Simulation summary

r²SCAN gives CdHf2O5 (Cmcm) a bulk modulus of 169 GPa.
r²SCAN gives Ni3GaAl (C2/m) a bulk modulus of 186 GPa.
r²SCAN gives Nb3CrMn2Si3 (Amm2) a bulk modulus of 160 GPa.
r²SCAN predicts that Ti2Co2NiCuInGa (Pmm2) has a bulk modulus of 158 GPa.
r2SCAN+U predicts that NiAlBO4 (Pnma) has a bulk modulus of 202 GPa.
r2SCAN+rVV10 predicts that LiGaGe-type LiZnSb has a bulk modulus of 53 GPa.
r²SCAN predicts that Mg2Si3(BF4)4F12 (P3) has a bulk modulus of 11 GPa.
When CaCr2O4 (Pnma) is measured, the bulk modulus is 183 GPa (295 K, synchrotron X-ray diffraction to 16.2 GPa). r2SCAN+U predicts that beta-CaCr2O4 has a bulk modulus of 194 GPa.
r2SCAN+U+rVV10 predicts that BaFe2O3(OH)2·9H2O (P-1) has a bulk modulus of 25 GPa.
r2SCAN+U gives Ba2ZrMoO6 (Cm) a bulk modulus of 167 GPa.
r²SCAN predicts that Ba2Si(BF4)2F6 (P1) has a bulk modulus of 44 GPa.
Measurements on BaB2O4 (R3c) find a bulk modulus of 60.6 GPa (β). r²SCAN predicts that BaB2O4 (R3c) has a bulk modulus of 56 GPa.